DFT results

## RbSbS2 (space group P-1)
DD-RSH-CAM results
computed widest band gap in the vicinity of the Fermi level: 3.251 eV
computed energy separation between the highest filled and lowest empty states: 3.251 eV

## ordered CdS0.125Se0.875 (space group P3m1), neutral v(Se) (site 1 of 7), simulation box of 48 atoms
DFT-r2SCAN results
computed widest band gap in the vicinity of the Fermi level: 1.269 eV
computed energy separation between the highest filled and lowest empty states: 1.269 eV

## Ga2Al4AsSb5 (space group P3m1)
DFT-HSE06 results
computed widest band gap in the vicinity of the Fermi level: 0.897 eV
computed energy separation between the highest filled and lowest empty states: 0.897 eV

## ordered Ga0.875Al0.125P0.75As0.25 (space group Cmm2), B(Ga) (site 5 of 5), 14.3% B substitution
M08-HX results
computed widest band gap in the vicinity of the Fermi level: 3.540 eV
computed energy separation between the highest filled and lowest empty states: 3.540 eV

## ordered WS0.5Se1.5 (space group Pmm2), Sb(Se) (site 1 of 3), substitution level 1/12
revM11 results
computed widest band gap in the vicinity of the Fermi level: 1.559 eV
computed energy separation between the highest filled and lowest empty states: 0.000 eV

## TlHfSe2Cl (space group P21/m)
DFT-HSE06 results
computed widest band gap in the vicinity of the Fermi level: 1.773 eV
computed energy separation between the highest filled and lowest empty states: 1.773 eV

## ordered Cd0.75Hg0.25Te (space group P-4m2)
TASK results
computed widest band gap in the vicinity of the Fermi level: 1.198 eV
computed energy separation between the highest filled and lowest empty states: 1.198 eV
lab value: Cd0.75Hg0.25Te (alloy, F-43m): optical gap 1.15 eV (film, electrodeposited as x = 0.72, annealed at 300 C with Hg loss, optical absorption)

## BaBr2F8 (barium tetrafluoridobromate(III)) (space group I-4)
r2SCAN50 results
computed widest band gap in the vicinity of the Fermi level: 9.265 eV
computed energy separation between the highest filled and lowest empty states: 9.265 eV

## SnPtS4 (space group P-3m1)
r2SCANh results
computed widest band gap in the vicinity of the Fermi level: 1.200 eV
computed energy separation between the highest filled and lowest empty states: 1.200 eV

## Ag3TaSe2Te2 (space group Cmm2)
vdW-DF3-opt2 results
computed widest band gap in the vicinity of the Fermi level: 1.272 eV
computed energy separation between the highest filled and lowest empty states: 1.272 eV

## Sb2Se2Te (space group R3m)
DSH results
computed widest band gap in the vicinity of the Fermi level: 0.595 eV
computed energy separation between the highest filled and lowest empty states: 0.595 eV

## In7P5Sb2 (space group P1), Cd substituting for In (site 1 of 7), 1 in 14
DFT-HSE06 results
computed widest band gap in the vicinity of the Fermi level: 0.524 eV
computed energy separation between the highest filled and lowest empty states: 0.000 eV

## monoclinic indium orthotantalate, P(O) (next to 1 In and 2 Ta), 12.5% P substitution
DFT-HSE06 results
computed widest band gap in the vicinity of the Fermi level: 0.863 eV
computed energy separation between the highest filled and lowest empty states: 0.000 eV

## beta-dimagnesium silicide
LAK results
computed widest band gap in the vicinity of the Fermi level: 0.852 eV
computed energy separation between the highest filled and lowest empty states: 0.852 eV
lab value: band gap 0.77 eV (antifluorite, 0 K, indirect)

## Ba3SiO5 (tribarium silicate) (space group I4/mcm), Au(Si), substitution level 1/4
DFT-r2SCAN results
computed widest band gap in the vicinity of the Fermi level: 1.862 eV
computed energy separation between the highest filled and lowest empty states: 0.000 eV

## La2ScFeO6 (space group P-1), neutral v(La), simulation box of 30 atoms
HISS results
remark: not the ground state; doubtful: the run may have ended in a false, metastable or unconverged electronic or spin state
computed widest band gap in the vicinity of the Fermi level: 1.906 eV
computed energy separation between the highest filled and lowest empty states: 1.906 eV
net spin magnetisation per cell: 10 Bohr magnetons

## KZnB3O6 (space group P-1), neutral v(O) (site 4 of 6), simulation box of 44 atoms
DFT-r2SCAN results
computed widest band gap in the vicinity of the Fermi level: 4.273 eV
computed energy separation between the highest filled and lowest empty states: 4.273 eV

## Ta2O5 (ditantalum pentoxide) (space group Cmmm), neutral Ti(i), simulation box of 28 atoms
DD-r2SCANH results
computed widest band gap in the vicinity of the Fermi level: 2.683 eV
computed energy separation between the highest filled and lowest empty states: 1.692 eV
lab value: undoped Ta2O5 (Amm2): band gap 4.0 eV (powder, diffuse reflectance)

## chalcopyrite magnesium silicon diphosphide, Ru(Mg), substitution level 1/10
DFT-HSE06 results
computed widest band gap in the vicinity of the Fermi level: 1.337 eV
computed energy separation between the highest filled and lowest empty states: 1.337 eV
net spin magnetisation per cell: 2 Bohr magnetons
maximum spin magnetic moment on a single atom: 1.196 Bohr magnetons
lab value: undoped MgSiP2 (chalcopyrite, I-42d): band gap 2.03 eV (298 K, pseudodirect, E perpendicular to c, photoconductivity)

## NaAuO2 (sodium aurate) (space group Cmcm)
DFT-HSE06 results
computed widest band gap in the vicinity of the Fermi level: 2.783 eV
computed energy separation between the highest filled and lowest empty states: 2.783 eV

## ordered In0.25Al0.75P0.75As0.25 (space group C2), neutral v(Al) (next to 1 As and 3 P), simulation box of 48 atoms
DD-PBE0 results
computed widest band gap in the vicinity of the Fermi level: 0.781 eV
computed energy separation between the highest filled and lowest empty states: 0.781 eV
net spin magnetisation per cell: 1 Bohr magnetons
maximum spin magnetic moment on a single atom: 0.182 Bohr magnetons

## Sn2Se3 (tin sesquiselenide) (space group Cc)
DFT-HSE06 results
computed widest band gap in the vicinity of the Fermi level: 1.355 eV
computed energy separation between the highest filled and lowest empty states: 1.355 eV

## ordered In0.5Al0.5Sb (space group Pm), neutral Al(i), simulation box of 48 atoms
DFT-HSE06 results
computed widest band gap in the vicinity of the Fermi level: 1.008 eV
computed energy separation between the highest filled and lowest empty states: 0.000 eV

## Ca2MnBr6, neutral v(Ca) in a sheet, simulation box of 27 atoms
r2SCAN+rVV10 results
computed widest band gap in the vicinity of the Fermi level: 1.605 eV
computed energy separation between the highest filled and lowest empty states: 0.492 eV